First-principles data

RuAl2 (I4/mmm), V substituting for Al, 1 in 18 by HSE06 (remark: doubtful: the moment doesn't fit the electron count, so bands are partly filled on this k-mesh) => computed widest band gap in the vicinity of the Fermi level 0.464 eV, computed gap between the highest occupied and lowest unoccupied levels 0.000 eV, M_tot per cell 2.5 μB, largest local spin magnetic moment μ_spin 2.186 μB; vs experiment: undoped RuAl2 (Fddd): band gap 0.3 eV (polycrystal, 95% dense, Arrhenius fit of resistivity above 500 K)
rhabdophane-type lanthanum orthophosphate by HSE06 => computed widest band gap in the vicinity of the Fermi level 7.055 eV, computed gap between the highest occupied and lowest unoccupied levels 7.055 eV; vs experiment: LaPO4 (P21/c): band gap 8.7 eV
HfAg₂Rb₂S₄ (C222, orthorhombic) by HISS => computed widest band gap in the vicinity of the Fermi level 3.207 eV, computed gap between the highest occupied and lowest unoccupied levels 3.207 eV
HfSnS4, P substituting for S (next to 1 Hf and 2 Sn) in a sheet, 6.25% P by HISS => computed widest band gap in the vicinity of the Fermi level 1.866 eV, computed gap between the highest occupied and lowest unoccupied levels 1.866 eV, M_tot per cell 1 μB, largest local spin magnetic moment μ_spin 0.530 μB
MgCsH₃ (R3̄m, rhombohedral) by mBJ => computed widest band gap in the vicinity of the Fermi level 4.601 eV, computed gap between the highest occupied and lowest unoccupied levels 4.601 eV
Li2BaSiTe4 (I-42m), neutral Si-on-Li antisite, 32-atom cell by TM => computed widest band gap in the vicinity of the Fermi level 0.700 eV, computed gap between the highest occupied and lowest unoccupied levels 0.000 eV
Sc3InAl3N7 (Cm), neutral O interstitial, 42-atom cell by optB86b-vdW => computed widest band gap in the vicinity of the Fermi level 1.751 eV, computed gap between the highest occupied and lowest unoccupied levels 1.751 eV
AuRbCsP (Amm2, orthorhombic), neutral gold-on-cesium antisite defect (AuCs), 32-atom cell by HSE06 => computed widest band gap in the vicinity of the Fermi level 1.405 eV, computed gap between the highest occupied and lowest unoccupied levels 1.405 eV
orpiment (As2S3) (P21/c) by HSE06+D3(BJ) => computed widest band gap in the vicinity of the Fermi level 2.755 eV, computed gap between the highest occupied and lowest unoccupied levels 2.755 eV; vs experiment: band gap 2.5 eV (monoclinic)
MoLi₂OF₅ (Cm, monoclinic), neutral copper interstitial (Cuᵢ), 27-atom cell by HSE06 (remark: doubtful) => computed widest band gap in the vicinity of the Fermi level 0.880 eV
In₅P₃S₃ (Pm, monoclinic), zinc dopant on an indium site (ZnIn) (next to 1 P and 3 S), 1 in 15 by PBEsol (remark: doubtful: the moment doesn't fit the electron count, so bands are partly filled on this k-mesh) => computed widest band gap in the vicinity of the Fermi level 0.723 eV, computed gap between the highest occupied and lowest unoccupied levels 0.000 eV
AlPS₂Se₂ (P222, orthorhombic), neutral missing sulfur atom (VS), 24-atom cell by rVV10 => computed widest band gap in the vicinity of the Fermi level 1.255 eV, computed gap between the highest occupied and lowest unoccupied levels 1.255 eV